DFT results

1. Ruddlesden–Popper Sr3Ti2O7: PBEsol volume 12.7 Å3/atom [observed: volume = 12.92 Å³/atom (diffraction)]
2. MgHg3Se4 (space group P-43m): r²SCAN volume 28.7 Å3/atom
3. hexagonal YGa2 (space group P6/mmm, hexagonal): r²SCAN volume 20.8 Å3/atom [observed: volume = 21.10 Å³/atom (diffraction)]
4. tetragonal BiGa2S4 (space group P4/nnc, tetragonal): HSE06+D3 volume 22.9 Å3/atom
5. monoclinic Th2Mn2C3 (space group C2/m, monoclinic): r²SCAN volume 14.9 Å3/atom
6. tetragonal Ca3Al2O6 (space group I4/mmm, tetragonal): r²SCAN volume 11.4 Å3/atom [observed: Ca3Al2O6 (Pm-3m): volume = 13.43 Å³/atom (diffraction)]
7. tetragonal TlHo5Te4 (space group I4/m, tetragonal): r²SCAN volume 28.9 Å3/atom
8. AgSbS (space group Pnma): r2SCAN+rVV10 volume 26.6 Å3/atom
9. FeSb4 (space group C2/m): PBEsol volume 24.5 Å3/atom
10. perovskite DyFeO3: r2SCAN+U volume 11.2 Å3/atom [observed: volume = 11.31 Å³/atom (293 K, diffraction)]
11. tetragonal Sr3Ga2O6 (space group I4/mmm, tetragonal): HSEsol volume 13.2 Å3/atom
12. monoclinic BiHg2I2 (space group P21/c, monoclinic): r2SCAN+rVV10 volume 37.4 Å3/atom
13. Fe3Co4Ge (space group P4/mmm): OFR2 volume 11.3 Å3/atom
14. V12O29 (space group C2/m): r²SCAN volume 12.1 Å3/atom
15. Lu3Fe7Co2 (space group R-3m): r²SCAN volume 14.9 Å3/atom
16. BiBr2Cl (space group C2/m): HSE06+D3 volume 33.1 Å3/atom